First-principles data

According to rev-vdW-DF2, a 2D form of Hf2SSe2Te [Cm] (1 monolayer) has a work function of 5.0 eV.
At the DFT (PBEsol) level, the (100) surface of VWMoSi6 [Fmm2] (9.0 Å film) shows a work function of 4.3 eV.
At the DFT (PBEsol) level, the (001) surface of Hf2TiN3 [Immm] (4.7 Å film) shows a work function of 3.7 eV.
According to DFT (PBE), the (100) facet of orthorhombic platinum monosilicide [Pnma] (slab thickness = 11.2 Å) has a work function of 5.1 eV. In the lab, PtSi (Pnma) shows a work function of 5.4 eV (approximate mid-value of reported values).
At the DFT (PBEsol) level, the (100) facet of AsCuSiZr [P4/nmm] (slab thickness = 7.3 Å) shows a work function of 4.6 eV.
According to DFT (PBEsol), a (001) film of Ba2CuO3 (about 13 Å thick (on the ordered crystal's own axes)) has a work function of 1.7 eV.
At the DFT (PBE) level, the (11-20) facet of NiPt [R-3m] (slab thickness = 9.4 Å) shows a work function of 4.7 eV.
According to DFT (r2SCAN), the (101) facet of B2Co2Y [I4/mmm] (slab thickness = 10.0 Å) has a work function of 4.8 eV.
According to DFT (PBE), a film with its surfaces parallel to the (110) planes of lithium aluminide (thickness ≈ 11 Å) has a work function of 4.0 eV.
At the DFT (PBEsol) level, the (001) facet of Ge2Si4W3 [C2/m] (slab thickness = 13.5 Å) shows a work function of 4.2 eV.
At the DFT (r2SCAN) level, the (10-10) surface of PdNi2 [P-3m1] (9.1 Å film) shows a work function of 4.7 eV.
At the PBE+D3(BJ) level, a 2D form of NbS3SeW [C2/m] (2-layer-thick film) shows a work function of 5.9 eV.
According to DFT (LDA), the (001) surface of MnGe [P213] (4.6 Å film) has a work function of 4.7 eV.
At the WC level, the (110) surface of NbP [I41md] (10.6 Å film) shows a work function of 3.9 eV.
At the DFT (PBE) level, the (100) facet of InN5Sc2Y2 [C2/m] (slab thickness = 9.6 Å) shows a work function of 3.1 eV.
According to DFT (PBEsol), a 2D form of C6GePbSi6Sn2 [Pm] (1 monolayer) (remark: doubtful) has a work function of 3.8 eV.
At the DFT (PBEsol) level, the (001) facet of Al3Ru2 [I4/mmm] (slab thickness = 14.3 Å) shows a work function of 3.3 eV.
At the DFT (PBE) level, the (11-20) facet of Al2CoNi2Ti [P3m1] (slab thickness = 8.2 Å) shows a work function of 4.5 eV.
According to DFT (r2SCAN), the (11-20) facet of FeMnSSe [R3m] (slab thickness = 7.0 Å) (remark: doubtful) has a work function of 4.8 eV.
At the PBE+D4 level, the (111) facet of gold (slab thickness = 7.1 Å) shows a work function of 5.2 eV. As measured, it has a work function of 5.31 eV (fcc, (111) face).
According to DFT (PBE), the (111) facet of platinum (slab thickness = 9.2 Å) has a work function of 5.7 eV. As measured, the (111) surface of Pt (Fm-3m) has a work function of 5.7 eV (fcc, (111) face).
At the PBE+D2 level, a sheet of 3R-MoSSe [R3m] (4 layers) (remark: doubtful) shows a work function of 5.7 eV.
According to optB86b-vdW, a 2D form of S2Se2SnTi [P2/m] (2-layer-thick film) has a work function of 6.1 eV.
According to DFT (PBEsol), the (0001) facet of Mn3Sn [P63/mmc] (slab thickness = 8.5 Å) has a work function of 4.5 eV.